Simulation summary

At the DFT-r2SCAN level, Hf2AuH2 (space group I4/mmm) shows a formation energy of -0.50 eV per atom. At the DFT-r2SCAN level, the (111) surface plane of Pt5InSi (space group P4/mmm) shows a vacuum work function of 4.94 eV. At the DFT-r2SCAN level, Rb2SiF6 (space group Fm-3m) shows a cell volume per atom of 16.5 Å^3/atom. According to DFT-HSE06, chalcopyrite BeSnAs2 (space group I-42d) has a computed smallest valence-to-conduction band separation at the same k-point of 1.54 eV, a computed band gap with SOC of 1.21 eV, a volumetric mass density of 5.21 g/cm^3 and a formation energy with respect to competing phases of -64 meV per atom. At the PBEsol, fully quasi-harmonic level, Au2HfAl (space group Fm-3m) shows a mean linear thermal expansion coefficient at 300 K (full QHA, PBEsol) of 13.8 ×10⁻⁶ K⁻¹. According to DFT-PBEsol, KMgAs (space group P4/nmm) (temperature: 300) has a lattice thermal conductivity κ_l parallel to c at T = 300 K from Boltzmann transport calculations with the PBEsol functional of 1.61 W/m·K. According to DFT-HSE06, RbLuO2 (space group R-3m) has a formation energy of -2.74 eV per atom. According to r²SCAN+rVV10, RbPbBr3 (space group Cmcm) has a magnetic moment per atom of 0.00 μB/atom. According to PBEsol, from the Fermi surface, Sc2Pt3Si2 (space group Pbam) has a ⟨ħω_p⟩ of 1.75 eV. At the DFT-HSE06 level, Cs2ZrO3 (space group Cmcm) shows a formation energy of -2.49 eV per atom. At the DFT-r2SCAN level, SmPtSi (space group I41md) shows a √⟨v_F²⟩ of 4.44 10⁵ m/s. According to r²SCAN+rVV10, Ba2BiBr (space group R-3m) has a static k value of 14.1. According to r²SCAN+rVV10, KSbS2 (space group C2/c) has a computed E_g of 1.70 eV. In experiments on it, the band gap is 1.67 eV (polycrystal, 300 K, database entry flagged as not calculated). According to DD-r²SCANH with spin-orbit coupling, YOI (space group P4/nmm) has a computed E_g of 5.06 eV. At the DFT-r2SCAN level, Ti3InN (space group Pm-3m) shows a volumetric mass density of 6.13 g/cm^3, a formation energy with respect to competing phases of 28 meV per atom, a cohesive energy of 5.22 eV per atom and a density of states at the Fermi energy of 0.43 per eV per atom. Measurements on it find a density of 6.15 g/cm³ (cubic, X-ray density). According to r²SCAN+rVV10, KGaSi (space group P63/mmc) has a lowest optical phonon frequency of 54 cm-1, a highest optical phonon frequency for q → 0 including the nonanalytic term of 401 cm-1 and a frequency ω for in-phase motion of potassium and its periodic copies of 108.9 cm-1. According to isotropic Eliashberg theory in r²SCAN, SrZnIn3 (space group I4mm) has an isotropic Eliashberg T_c (r2SCAN) of 0.0 K. At the DFT-r2SCAN level, hcp Mg (space group P63/mmc) shows an intrinsic resistivity at 300 K of 4.1 μΩ-cm. Experimentally, it has a resistivity of 4.4 μΩ cm (bulk value). At the r²SCAN+D4, averaged at 300 K level, HfNBr (space group Pmmn) shows an average effective mass of holes of 0.65 mₑ. According to r²SCAN, of the electrons alone, at long wavelengths, Cs2PbF6 (space group P-3m1) has a refractive index (RI) of 1.531 and a n_max − n_min of 0.025. At the DFT-HSE06 level, cubic K3AlF6 shows a computed E_g of 8.71 eV. At the DFT-r2SCAN level, CeRuC2 (space group Cmcm) shows a magnetic moment per atom of 0.00 μB/atom. At the DFT-r2SCAN level, wulfenite (PbMoO4) (space group I41/a) shows a maximum eigenvalue of the hole effective-mass tensor of 3.64 mₑ, a splitting between the top two valence bands at the VBM of 0.61 eV, a minimum CB to CB+1 separation ΔE_min around the CBM of 0.44 eV and a minimum splitting between the top two valence bands near the VBM of 0.20 eV. According to r²SCAN+rVV10, Na4BeAs2 (space group R-3m) has a formation energy of -0.51 eV per atom. At the isotropic Eliashberg theory in PBEsol level, CaBeSi (space group P-6m2) shows an isotropic Eliashberg T_c of 0.3 K. According to DFT-r2SCAN, Cs2LiTlF6 (space group Fm-3m) (remark: without LO-TO splitting) has a highest phonon wavenumber at q = 0 (without LO–TO splitting) of 431 cm-1. According to r²SCAN+rVV10, Li2SiF6 (space group P321) has a B_0 of 58 GPa. At the r²SCAN+rVV10 level, PaAs (space group Fm-3m) shows a magnetic moment per atom of 0.00 μB/atom. According to r²SCAN+rVV10, Cd3BeTe4 (space group P-43m) has a cell volume per atom of 31.2 Å^3/atom. According to r²SCAN, of the electrons alone, at long wavelengths, CaSnF6 (space group Fm-3m) has a refractive index (RI) of 1.355 and a n_max − n_min of 0.000. According to DFT-r2SCAN, NaZnAs (space group P4/nmm) has a formation energy of -0.54 eV per atom. According to DFT-r2SCAN, Cu2MgSnS4 (space group Pmn21) has a cell volume per atom of 20.6 Å^3/atom.